{"compound": "rhombohedral KLuO2", "space_group": "R-3m", "method": "PBEsol", "cell volume per atom [Å³ per atom]": 15.0}
{"compound": "rhombohedral CsLi2BiBr6", "space_group": "R-3", "method": "r2SCAN+rVV10", "cell volume per atom [Å³ per atom]": 36.1}
{"compound": "RhPtPd4", "space_group": "C2/m", "method": "PBEsol", "cell volume per atom [Å³ per atom]": 14.5}
{"compound": "trigonal Ni9PbGe2", "space_group": "P-3m1", "method": "PET-OMat-S (machine-learned potential)", "cell volume per atom [Å³ per atom]": 12.2}
{"compound": "tetragonal FeRhPd", "space_group": "P4/nmm", "method": "PET-OMat-S (machine-learned potential)", "cell volume per atom [Å³ per atom]": 13.1}
{"compound": "tetragonal Zr2TiO6", "space_group": "P4_2/mnm", "method": "HSE06", "cell volume per atom [Å³ per atom]": 11.9}
{"compound": "HfTiC2", "space_group": "Pmmn", "method": "r2SCAN", "cell volume per atom [Å³ per atom]": 11.4}
{"compound": "orthorhombic ordered Ba0.5Sr0.5Al", "space_group": "Cmcm", "method": "PBEsol", "cell volume per atom [Å³ per atom]": 38.2}
{"compound": "tetragonal AgZnGa", "space_group": "I4mm", "method": "PBEsol", "cell volume per atom [Å³ per atom]": 15.9}
{"compound": "triclinic Pd8Ni3Pt", "space_group": "P1", "method": "r2SCAN", "cell volume per atom [Å³ per atom]": 14.2}
{"compound": "triclinic AgAu3Hg4Se4", "space_group": "P-1", "method": "PET-MAD-S 1.6 (machine-learned potential)", "cell volume per atom [Å³ per atom]": 26.9}
{"compound": "trigonal AgGaS2", "space_group": "P3m1", "method": "PET-OMAD-S (machine-learned potential)", "cell volume per atom [Å³ per atom]": 18.4, "experimental value": "AgGaS2 (I-42d): volume = 21.15 Å³/atom (diffraction)"}
{"compound": "D022 TaNi3", "space_group": "I4/mmm", "method": "PBEsol", "cell volume per atom [Å³ per atom]": 11.9, "experimental value": "volume = 12.26 Å³/atom (diffraction)"}
{"compound": "hexagonal MgYCu", "space_group": "P-62m", "method": "LDA", "cell volume per atom [Å³ per atom]": 20.0}
{"compound": "tetragonal ZnAlGaSiAs4", "space_group": "I-4", "method": "HSE06", "cell volume per atom [Å³ per atom]": 22.3}
{"compound": "hexagonal Pd6CdGa", "space_group": "P-6m2", "method": "HSE06", "cell volume per atom [Å³ per atom]": 15.4}
{"compound": "trigonal AgInSe2", "space_group": "P3m1", "method": "PET-OMat-S (machine-learned potential)", "cell volume per atom [Å³ per atom]": 29.3, "experimental value": "AgInSe2 (I-42d): volume = 27.27 Å³/atom (diffraction)"}
{"compound": "orthorhombic MgHg2S3", "space_group": "Cmc2_1", "method": "LDA", "cell volume per atom [Å³ per atom]": 23.8}
{"compound": "monoclinic K4CuAgSb2", "space_group": "C2/m", "method": "PBEsol", "cell volume per atom [Å³ per atom]": 32.3}
{"compound": "rock-salt SnTe", "method": "rMS-RPBEl", "cell volume per atom [Å³ per atom]": 32.1, "experimental value": "volume = 31.45 Å³/atom (diffraction)"}
{"compound": "rhombohedral Ba2PdAu6Si", "space_group": "R-3m", "method": "PBEsol", "cell volume per atom [Å³ per atom]": 23.4}
{"compound": "Ca2Ag2Te2ICl", "space_group": "C2/m", "method": "SevenNet-l3i5+D3(BJ) (machine-learned potential)", "cell volume per atom [Å³ per atom]": 29.2}
{"compound": "MoMn2Ga", "space_group": "P4/mmm", "method": "SevenNet-0 (machine-learned potential)", "cell volume per atom [Å³ per atom]": 13.8}
{"compound": "triclinic PdSnS4", "space_group": "P-1", "method": "SevenNet-l3i5+D3(BJ) (machine-learned potential)", "cell volume per atom [Å³ per atom]": 20.1}